First-principles data

beta-sodium vanadium trioxide was studied in HSE06, where its theoretical band-gap energy equals 4.66 eV. Experiment gives NaVO3 (C2/c) a band gap of 3.1 eV (powder, 295 K, diffuse reflectance).